First-principles data

r2SCAN predicts that Cu₂Ni₂Zn₃ in I4/mmm, tetragonal has a net moment of 0.00 μB per atom.
r²SCAN+rVV10 gives a (100)-oriented IInPbTe surface in C2/m, monoclinic a surface energy of 0.22 J/m².
r2SCAN gives a (111)-oriented Co₂FeTi surface in P4/mmm, tetragonal a surface energy of 2.71 J/m².
r2SCAN gives BiZr₃ in Cmcm, orthorhombic a density of 8.38 g/cm³, an energy above competing phases of 25 meV/atom, a cohesive energy of 5.14 eV/atom and a states at Fermi level of 0.81 per eV per atom.
r²SCAN+U predicts that a (001)-oriented Mg₁₃Ni₄O₁₈V surface in C2, monoclinic has an adsorption energy of H2O on a metal or metalloid ion of -0.67 eV, an adsorption energy of CO on a metal or metalloid ion of -1.26 eV and an adsorption energy of CO on a metal or metalloid ion less that of H2O of -0.59 eV.
r2SCAN gives Be2SnSiAs4 in P21 an energy of formation of -0.25 eV per atom.
PBEsol ΔSCF, scaled to measurement predicts that GdHO₂ in P2₁/m, monoclinic has an estimated energy of Ce³⁺'s lowest 4f-5d absorption of 3.24 eV.
r2SCAN gives PtAuGaSi in Pmn21 an energy of formation of -0.40 eV per atom.
HSE06 gives S₂₄Sc₂₃Se₂₄Sn in P1̄, triclinic a calculated band gap of 0.37 eV.
PBEsol gives Cs2Zr9C6Bi2Te2 in R-3 a net moment of 0.00 μB per atom.
HSE06 predicts that OsRuSi₄ in Cmce, orthorhombic has a calculated least direct gap of 1.31 eV and a calculated band gap with spin-orbit coupling of 1.20 eV.
r2SCAN gives a (201)-oriented Al₅Ir₆Zn surface in Cmmm, orthorhombic an adsorption energy of whole H2O in r2SCAN of -0.53 eV.